First-principles data

According to PET-OMat-S (machine-learned potential), Cd4BeSSe4 in Imm2 (remark: without LO-TO splitting) has a highest Γ-point phonon frequency of 456 cm^-1. At the LDA level, ZnBe3S3Se in R3m shows an electron effective mass of 0.37 m_e. At the LDA level, Ir2Ru in I4/mmm shows a DOS within ~0.2 eV of E_F of 0.842 states/eV per atom and an average electron speed at the Fermi level of 6.444 10⁵ m/s. According to PBEsol, GaAlIn2Se4 in P1 has a theoretical energy gap of 0.3 eV. At the SCAN0 level, zinc germanium nitride in R3m shows a theoretical smallest valence-to-conduction band gap at the same k-point of 1.365 eV. In experiments on ZnGeN2 (Pna21), the band gap is 3.2 eV. At the PBEsol level, chalcopyrite silver aluminium telluride (at 2 GPa) shows a theoretical energy gap of 1.2 eV. In experiments on AgAlTe2 (I-42d) at ambient pressure, the band gap is 2.3 eV. At the GAM level, Co6In2CN in Fm-3m shows an enthalpy of formation of 0.2 eV/atom. According to HISS, RaS2 in C2/c (+0.8% biaxial strain in the (001) plane) has a theoretical smallest valence-to-conduction band gap at the same k-point of 3.464 eV, an E_strained − E_unstrained of 0.642 meV atom⁻¹ and an avg. in-plane stress (+ = tension) of 0.405 GPa. At the r2SCAN level, Ni3Ta in Pm-3n shows an atomic volume of 12 Å^3/atom. In the lab, Ni3Ta (Pmmn) shows a volume of 12.22 Å³/atom (diffraction). According to HSE06+D3(BJ), Sr2SCl2 in R-3m has a theoretical smallest valence-to-conduction band gap at the same k-point of 5.230 eV. At the HSE06 level, Sc2InSe in R3m shows a theoretical energy gap of 0.0 eV. According to r2SCAN+SOC, LaBaF5 in C2/c has an atomic volume of 17 Å^3/atom. According to LDA, Zn2CsRbAs2 in P-3m1 has a theoretical energy gap of 0.4 eV. According to r2SCAN, B2PAs in I-42d (-3% uniaxial strain along [110]) has an E_strained − E_unstrained of 13.52 meV atom⁻¹ and a uniaxial normal stress (compression negative) of -11.73 GPa. According to r2SCAN+D4, Cd2K2F4BrCl in I4mm has an enthalpy of formation of -2.4 eV/atom. According to r2SCAN+SOC, fcc gold (+3% uniaxial strain along [001]) has an atomic volume of 17 Å^3/atom. Measurements on unstrained Au (Fm-3m) find a volume of 16.88 Å³/atom (293 K, diffraction).